GGA-PBE predicts that InAl3N3As (space group P3m1) has a density of states within about 0.2 eV of the Fermi level of 0.113 states/eV per atom.
rev-vdW-DF2 gives ScInPI (space group No. 99) (pressurized to 1.5 GPa) a change in volume of -6.052 %.
r²SCAN predicts that a 2D sheet of SnSb2Te4 has an electron affinity of 4.12 eV.
GGA-PBEsol predicts that MoTiBa2S6 (space group No. 164) has a computed band gap of 0.00 eV.
HSE06@PBE predicts that ordered Ga0.5Al1.5O3 (space group No. 148) (+2% (0001) biaxial strain) has a computed band gap of 6.08 eV. Measurements on Ga0.5Al1.5O3 (alloy, R-3c) find a band gap of 7.88 eV (film, XPS energy-loss onset).
GGA-PBEsol gives delafossite copper scandium oxide (space group No. 166) a volume of 12.6 Å³/atom. Measurements on CuScO2 (R-3m) find a volume of 12.75 Å³/atom (diffraction).
SevenNet-0 (machine-learned potential) predicts that PtSnRb4Br12 (space group No. 164) has a bulk modulus of 10 GPa.
MACE-MPA-0+D3(BJ) (machine-learned potential) gives LiBiO3 (space group R-3c) an elastic constant C44 of 55.12 GPa.
DFT-LDA predicts that Ti4CN3 (space group No. 12) (under uniaxial strain of +1.6% in the [100] direction, other dimensions fixed) has a density of states within about 0.2 eV of the Fermi level of 0.365 states/eV per atom, an energy relative to the unstrained cell of 4.165 meV/atom and a uniaxial stress, positive in tension of 8.757 GPa.
r²SCAN predicts that filled skutterudite Fe4LaP12 (remark: doubtful: it includes the strain energy of another functional's geometry) has an energy of formation of -0.56 eV/atom.
HSE06@PBE predicts that AlGaAsP (space group No. 6) ([010] axis strained uniaxially by -1.5%) has a computed band gap of 1.73 eV.
GGA-PBEsol predicts that PdPtTe4 (space group No. 10) (+2% (001) biaxial strain) has a density of states within about 0.2 eV of the Fermi level of 0.449 states/eV per atom, an energy relative to the unstrained cell of 6.554 meV/atom and a mean in-plane stress, positive in tension of 2.119 GPa.